Measurements on ScN (Fm-3m) find a bulk modulus of 221 GPa (powder, synchrotron XRD in a diamond anvil cell to 53.9 GPa). At the PET-MAD-S 1.6+D3(BJ) (machine-learned potential) level, layered hexagonal scandium mononitride shows an incompressibility of 160 GPa.
Experiment gives HgSe (F-43m) a bulk modulus of 48.3 GPa. At the DFT-PBEsol level, NaCl-type mercuric selenide shows an incompressibility of 73 GPa.